Simulation summary

With DFT (r2SCAN), we obtain for tetragonal HfSnO4 (I41/amd, No. 141) an average volume per atom of 12.9 Å^3/atom.
With BEEF-vdW, we obtain for Zr3MnO (Pm-3m) an average volume per atom of 17.7 Å^3/atom.
Calculations on NaBC (P63/mmc) (+1.5% biaxial strain in the (0001) plane) with TM yield an average volume per atom of 9.7 Å^3/atom.
Calculations on orthorhombic H5NBr2 (Imm2, No. 44) (at 4 gigapascals) with HSE06+D3 yield an average volume per atom of 13.3 Å^3/atom.
Calculations on cubic MgLu3C (Pm-3m, No. 221) with r2SCAN-L yield an average volume per atom of 22.5 Å^3/atom.
With HSE12s, we obtain for orthorhombic Ti2Co2Cu (Immm, No. 71) an average volume per atom of 13.2 Å^3/atom.
Calculations on ZrPdAg2 (I4/mmm) with MS2 yield an average volume per atom of 17.2 Å^3/atom.
Calculations on tetragonal K2HgSnSe4 (I-42m, No. 121) with WC yield an average volume per atom of 27.9 Å^3/atom. When it is measured, the volume is 28.27 Å³/atom (diffraction).
Calculations on tetragonal K2SeI4 (I4/mmm, No. 139) with DFT (r2SCAN) yield an average volume per atom of 43.7 Å^3/atom.
Calculations on RbSnAs (P3m1) with DFT (r2SCAN) yield an average volume per atom of 33.9 Å^3/atom.
With DFT (r2SCAN), we obtain for hexagonal BaCdOPo (P63mc, No. 186) (+2.25% biaxial strain parallel to (10-10)) an average volume per atom of 30.4 Å^3/atom.
With DFT-PBEsol, we obtain for RbNa2As (Fm-3m) an average volume per atom of 26.2 Å^3/atom.
Calculations on monoclinic AgAlSO5 (C2/c, No. 15) with MACE-MPA-0 (machine-learned potential) yield an average volume per atom of 11.9 Å^3/atom.
Calculations on tetragonal MgY2Au (P4/mmm, No. 123) with HISS yield an average volume per atom of 25.2 Å^3/atom.
Calculations on orthorhombic Cs4Ag2CuAuTe4 (Imm2, No. 44) with MACE-MPA-0 (machine-learned potential) yield an average volume per atom of 37.8 Å^3/atom.
With WC, we obtain for monoclinic InHBr (C2/m, No. 12) an average volume per atom of 30.1 Å^3/atom.